Q: What does PET-MAD-S 1.6 (machine-learned potential) give for InAlN2 (space group P3m1, no. 156) (under biaxial strain of -1% in the (11-20) plane)?
A: The volume per atom is 13 Å^3/atom.

Task: estimate the DFT-PBEsol result for CsHgInBr6 (space group P312, no. 149) (same cell size and shape as CsHgInCl6).
Answer: min. optical phonon freq. at Γ (imag. as negative) 12.37 cm-1, ⟨ε∞⟩ 3.787, isotropically averaged refractive index n(λ → ∞) 1.946 and birefringence (ne − no) -0.161

Task: estimate the DFT-r2SCAN result for Ir2Pd3 (space group C2/m, no. 12).
Answer: calculated band-gap energy 0.0 eV

Task: estimate the DFT-PBEsol result for CaYS2 (space group P4/mmm).
Answer: electronic density of states near the Fermi level (within about 0.2 eV) 0.279 states/eV per atom, average vF 8.133 10⁵ m/s, polycrystalline shear modulus in the Voigt-Reuss-Hill approximation 53.16 GPa, isotropic Young's modulus in the Voigt–Reuss–Hill (VRH) scheme 131.4 GPa, single-crystal elastic constant C11 147.2 GPa and single-crystal elastic constant C12 79.28 GPa

Q: What does DFT-PBEsol give for Sr5CaGeO8 (space group Immm)?
A: The calculated band-gap energy is 1.8 eV.

Task: estimate the DFT (LDA) result for Tl3TaS4 (space group I-43m, no. 217).
Answer: calculated smallest direct gap 2.259 eV
Measurements on Tl3TaS4 (I-43m) find a band gap of 2.7 eV (optical absorption edge).

Q: What does DFT-PBEsol give for ScVO4 (scandium vanadate) (space group P2/c, no. 13) (pressure: 6 GPa) (remark: without LO-TO splitting)?
A: The ω_max(Γ) is 866 cm-1.
When ScVO4 (I41/a) at ambient pressure is measured, the highest zone-centre phonon is 826.1 cm⁻¹ (powder, Raman).

Task: estimate the DFT-PBEsol result for Al4PAsSb2 (space group R3m, no. 160) (sheared by +2.4% between the [1-100] and [11-20] axes) (remark: without LO-TO splitting).
Answer: ω_max(Γ) 415 cm-1

Task: estimate the DFT-r2SCAN result for AlIn3P2AsSb (space group P1, no. 1) (uniaxial strain ε = -1% along [010]) (remark: without LO-TO splitting).
Answer: ω_max(Γ) 406 cm-1

Task: estimate the DFT-PBEsol result for Hg3Zn5S8 (space group P3m1, no. 156).
Answer: formation enthalpy -0.6 eV atom⁻¹

Task: estimate the PBEsol+DMFT result for Rb2VCl3F (space group Immm, no. 71) (+2.4% axial strain along [001] at fixed cross-section) (remark: not the ground state).
Answer: maximum dynamically screened moment of a d shell in the paramagnetic state 2.971 μ_B and maximum equal-time d-shell moment 3.021 μ_B

Task: estimate the HSE06+BSE result for Ca2P2O7 (calcium pyrophosphate) (space group C2/m, no. 12).
Answer: binding energy Eb of the lowest-energy direct exciton 1.065 eV, lowest bright exciton energy 6.324 eV and n_BSE(589 nm) 1.680
In the lab, Ca2P2O7 (phase not stated) shows a refractive index of 1.585 (at 589 nm).

Q: What does DFT-HSE06 give for TaNbN2 (space group Amm2, no. 38)?
A: The electronic density of states near the Fermi level (within about 0.4 eV) is 0.133 states/eV per atom and the excess enthalpy over a mechanical mixture of P63/mmc NbN and P63/mmc TaN is -6.518 meV per atom.

Task: estimate the EAM (force field) result for Fe4Pt5 (space group I4/mmm, no. 139).
Answer: volume per atom 13 Å^3/atom

Q: What does DFT-r2SCAN give for Ga3AlN2P2 (space group Cm, no. 8)?
A: The CBM effective mass is 0.17 mₑ.

Q: What does DFT-HSE06 give for AgMn2GaTe4 (space group I-42m, no. 121) (same cell size and shape as AgMn2InTe4)?
A: The magnetization M is 0.0 μB/atom.

Q: What does DFT-PBEsol give for Co2CuAl (space group Fm-3m, no. 225)?
A: The formation enthalpy is -0.1 eV atom⁻¹.

Task: estimate the DFT-PBEsol result for Ba2MnTeO6 (space group Fm-3m, no. 225) (remark: not the ground state).
Answer: formation enthalpy -2.1 eV atom⁻¹

Task: estimate the MEAM (force field) result for CoCu5 (space group P4/mmm, no. 123) (uniaxial strain ε = +2.25% along [001]) (remark: without LO-TO splitting).
Answer: ω_max(Γ) 215 cm-1

Q: What does DFT-HSE06 give for Cs4Sn4BrCl11 (space group Pm, no. 6)?
A: The volume per atom is 34 Å^3/atom.

Q: What does DFT-HSE06 give for ThCr2Si2-type SrCo2Si2 (under biaxial strain of -1% in the (001) plane)?
A: The electronic density of states near the Fermi level (within about 0.2 eV) is 0.197 states/eV per atom, the ΔE vs. the undeformed cell is 2.391 meV per atom and the average in-plane normal stress (+ tensile, − compressive) is -2.268 GPa.

Q: What does DFT-PBEsol give for cubic barium metaplumbate (space group Pm-3m, no. 221)?
A: The volume per atom is 16 Å^3/atom.
In the lab, BaPbO3 (C2/m) shows a volume of 15.47 Å³/atom (diffraction).

Task: estimate the DFT-PBEsol result for Mg2Cu3Zn3 (space group Amm2, no. 38).
Answer: min. optical phonon freq. at Γ (imag. as negative) 73.23 cm-1, electron-phonon coupling constant λ 0.219 and electron mean free path at 300 K 21.00 nm

Task: estimate the BEEF-vdW result for NaTlS2 (space group R-3m, no. 166).
Answer: formation enthalpy -0.6 eV atom⁻¹

Q: What does r2SCAN+D3(BJ)-ATM give for Fr3AtI2Br3Cl3 (space group Cm, no. 8)?
A: The ⟨ε∞⟩ is 3.406 and the isotropically averaged refractive index n(λ → ∞) is 1.845.

Task: estimate the DFT-HSE06 result for SrHgSn (space group P63mc) (+2% uniaxial strain along [0001], other dimensions held) (remark: without LO-TO splitting).
Answer: ω_max(Γ) 133 cm-1

Task: estimate the PBEsol+SOC result for VRh2Pd (space group P4/mmm, no. 123) (remark: doubtful: it includes the strain energy of another functional's geometry).
Answer: formation enthalpy -0.3 eV atom⁻¹

Task: estimate the B3LYP result for BaPtO3 (barium platinate) (space group Cmcm, no. 63).
Answer: calculated band-gap energy 2.7 eV

Task: estimate the DD-r2SCANH result for CuNbO3 (space group C2/m) (+2.4% biaxial strain in the (001) plane, other dimensions held).
Answer: calculated smallest direct gap 2.425 eV
In the lab, unstrained CuNbO3 (C2/m) shows a smallest direct gap of 2.09 eV (powder, diffuse reflectance).

Q: What does HISS give for Cu2GeS3 (copper germanium sulfide) (space group Imm2, no. 44) (same cell size and shape as Cu2GeSe3) (remark: doubtful)?
A: The calculated band-gap energy is 0.6 eV.
When unstrained Cu2GeS3 (Cc) is measured, the band gap is 1.59 eV (exciton photoluminescence).

Task: estimate the DFT-HSE06 result for Mg2TaN3 (space group C2/c, no. 15).
Answer: volume per atom 12 Å^3/atom

Q: What does DFT-r2SCAN give for BaCu3O4 (space group Cmmm) (+3% biaxial strain in the (010) plane, other dimensions held) (remark: without LO-TO splitting)?
A: The ω_max(Γ) is 548 cm-1.